Within PET-OMat-S (machine-learned potential), cubic FeRhPdSn (space group F-43m) (at 15 GPa) is found to have a volume of 14.4 Å³ per atom. Within vdW-DF-cx, orthorhombic WMn (space group Cmmm) (+3.38% shear strain between [100] and [001]) is found to have a net magnetic moment of 0.62 μB per atom. Measurements on GeO2 (P3121) find a = 4.98 Å (quartz) and a density of 4.28 g/cm³ (hexagonal quartz-like). α-quartz germanium dioxide was studied in DFT (LDA), where its lattice constant a equals 4.877 Å, its lattice constant c equals 5.641 Å, its density equals 4.486 g/cm³, its mean distance to the nearest neighbour equals 1.755 Å, its shortest distance from O to its first shell of neighbours equals 1.755 Å and its longest distance from O to its first shell of neighbours equals 1.762 Å. Measurements on unstrained GaP0.4As0.6 (alloy, F-43m) find a band gap of 1.91 eV (300 K). orthorhombic ordered GaP0.4As0.6 (space group Imm2) (+1% uniaxial strain along [010]) was studied in HSE06@PBE, where its computed band gap equals 1.74 eV. Within DFT-r2SCAN, trigonal TaNb2N3 (space group P-3m1) is found to have a density of states within about 0.2 eV of the Fermi level of 0.404 states/eV per atom. A sheet of cadmium bromide (CdBr2) was studied in DFT-HSE06, where its computed band gap equals 4.38 eV. monoclinic ordered Sn0.5Ge0.5O2 (space group P21/c) (+0.8% biaxial strain in the (001) plane) was studied in HSE06@PBE, where its computed smallest direct gap equals 2.374 eV. Within DFT-r2SCAN, α-cesium tin iodide (+2% uniaxial strain along [001]) (remark: doubtful) is found to have an energy relative to the unstrained cell of 2.228 meV/atom. When AgNbO3 (perovskite type) is measured, the density is 6.782 g/cm³ (X-ray cell volume). Within DFT-r2SCAN, cubic silver niobate (AgNbO3) (space group Fd-3m) is found to have a density of 5.849 g/cm³, a mean distance to the nearest neighbour of 2.107 Å, a lattice constant a of 10.42 Å and a mean distance from the Nb site to its 6 nearest neighbours of 1.974 Å. In3AlO6 (space group R3) was studied in LDA (VWN) (remark: doubtful), where its hole mass (harmonic mean over directions) equals 2.669 m_e. rhombohedral HfTi2V2N5 (space group R-3m) (+0.8% uniaxial strain along [0001]) was studied in PET-OMat-S (machine-learned potential), where its energy relative to the unstrained cell equals 0.595 meV/atom and its uniaxial stress, positive in tension equals 2.450 GPa. Within DFT-PBE, Ga2BSb3 (space group P3m1) (at 1.5 GPa) is found to have a computed band gap of 0.00 eV. In the lab, unstrained Gd2CuO4 (I4/mmm) shows a volume of 12.85 Å³/atom (diffraction). Within DFT-PBE, Gd2CuO4 (space group I4/mmm) (+1.5% biaxial strain in the (001) plane) is found to have a volume of 13.4 Å³ per atom. monoclinic Zn4SnS6 (space group Cc) was studied in HSE06@PBE, where its computed smallest direct gap equals 2.200 eV. Within DFT-PBEsol, a sheet of tungsten disulfide (WS2) (+4.8% biaxial strain in its plane) is found to have an electron affinity of 4.61 eV. GeSi2C3 (space group P63mc) was studied in GLLB-SC, where its mean electron effective mass equals 0.47 electron masses.